At the r²SCAN level, Mn2GeO4 [Pnma] shows a computed band gap of 1.29 eV. At the r2SCAN+rVV10 level, NaAgTe [Cmcm] (NSP calculation) shows a density of 5.37 g/cm³ and a cohesive energy of 2.80 eV/atom. According to r²SCAN, the (001) surface of BaGe2O5 [Cmce] has an ionization potential of 5.02 eV. According to r²SCAN, the (010) surface of CoGeTe [Pbca] (no spin) has a surface energy of 0.87 J/m². At the r²SCAN level, a (221) slab of Li$_{2}$RhIn [F-43m] shows a surface energy of 1.01 J/m². At the r2SCAN+rVV10 level, interstitial H in InSn3Te4 [P4/mmm] shows a binding energy of one added H atom of -0.93 eV, a volume that one added H atom takes up of 8.3 Å³ and a change of the cell's net moment with one H atom added of 0.00 μB. At the DD-RSH-CAM with spin-orbit coupling level, MgZnO2 [P3m1] shows a computed excess of the least direct gap over the band gap by DD-RSH-CAM of 0.00 eV. According to r²SCAN, La$_{3}$Ni$_{2}$Si$_{3}$ [Cmcm] has a shear modulus of 39 GPa and a Young's modulus of 100 GPa. According to r²SCAN, Bi$_{4}$Te$_{5}$S [R-3m] has an electronic permittivity by r2SCAN of 20.97. At the r²SCAN level, In$_{2}$SbAs [P-4m2] shows a volume of 31.8 Å³ per atom. According to the study of adsorption in HSE06+D4 (starting from r2SCAN+rVV10's structures), a (1110) slab of CdBe$_{4}$Te$_{5}$ [I-4m2] (remark: at this coverage) has an adsorption energy of H by HSE06+D4 of 1.27 eV. At the r²SCAN level, U4Ir7Ge6 [Im-3m] shows a volume of 17.6 Å³ per atom. At the r²SCAN level, a (0001) slab of LaHgGa [P6$_{3}$mc] shows a surface energy of 1.06 J/m². At the r²SCAN level, La7Ga16RuO36 [P1] shows a density of 5.97 g/cm³, an energy above competing phases of 75 meV/atom and a cohesive energy of 5.51 eV/atom. According to r²SCAN, K$_{2}$UOS$_{3}$ [Pnma] has a strongest Raman line above 50 cm⁻¹ of 371 cm⁻¹, a scattering efficiency of the strongest Raman line above 50 cm⁻¹ of 2137.4 10⁻⁹ per cm and steradian, a scattering efficiency of all the Raman lines above 50 cm⁻¹, longitudinal ones aside of 4552.7 10⁻⁹ per cm and steradian, a share of the strongest Raman line in the spectrum's area of 47 % and a highest vibration at Γ, without the longitudinal shift of 740 cm⁻¹. As measured, Na6MnTe4 (P63mc) has a volume of 31.36 Å³/atom (diffraction). According to r2SCAN+rVV10, Na$_{6}$MnTe$_{4}$ [P6$_{3}$mc] has a volume of 30.0 Å³ per atom. According to r²SCAN, Zn$_{2}$SiTe$_{4}$ [I-4] (remark: no self-trapped carrier was found) has a hole self-trapping energy of 0.00 eV. According to r2SCAN+rVV10, the (102) surface of Zr4GaP [P4/mcc] has a surface energy of 2.24 J/m². At the the study of a defect (r2SCAN+rVV10, against HSE06's band edges) level, H in an interstitial position in RbNa$_{2}$Bi [Pmmn] shows a defect's formation energy in mid-gap, under the growth that favours it of 0.95 eV. At the r²SCAN level, NaLaTe2 [R-3m] shows a formation energy of -1.67 eV per atom. At the r²SCAN level, SrMgAg$_{2}$ [Pmma] shows a volume of 25.5 Å³ per atom. At the r²SCAN level, a (130) slab of Fe$_{2}$NiB [I-4] shows a surface energy of 2.50 J/m². According to a hydrogen-like model (on r2SCAN+rVV10's band mass), Br in an interstitial position in TiS$_{2}$ [R-3m] (remark: a hydrogen-like estimate) has a defect's donor level, below the conduction-band bottom of 0.00 eV. According to r2SCAN+rVV10, CsCl-type LaIn [Pm-3m] has a formation energy of -0.64 eV per atom.